Ca2Bi2Te5 (P-3m1); DFT-HSE06; calculated minimum direct energy gap 1.31 eV
KAgIn2Se4 (R-3m); r²SCAN+rVV10; calculated minimum direct energy gap 0.67 eV
CaSiN2 (P212121); DFT-HSE06; calculated minimum direct energy gap 5.50 eV; vs lab value: CaSiN2 (Pbca): optical gap 4.5 eV (at an unstated temperature, by diffuse reflectance)
ZnGa2P2S (Cmc21); DFT-r2SCAN; calculated minimum direct energy gap 2.31 eV
Tm2Te3 (Fddd); DFT-HSE06 (remark: 4f levels left out); calculated minimum direct energy gap 1.09 eV
copper antimony ditelluride (C2/m); DFT-HSE06; calculated minimum direct energy gap 0.72 eV
chalcopyrite copper aluminum disulfide (I-42d); r²SCAN+rVV10; calculated minimum direct energy gap 2.23 eV; vs lab value: band gap 3.5 eV (chalcopyrite)
BaHfInP3 (Cmcm); DFT-HSE06; calculated minimum direct energy gap 0.44 eV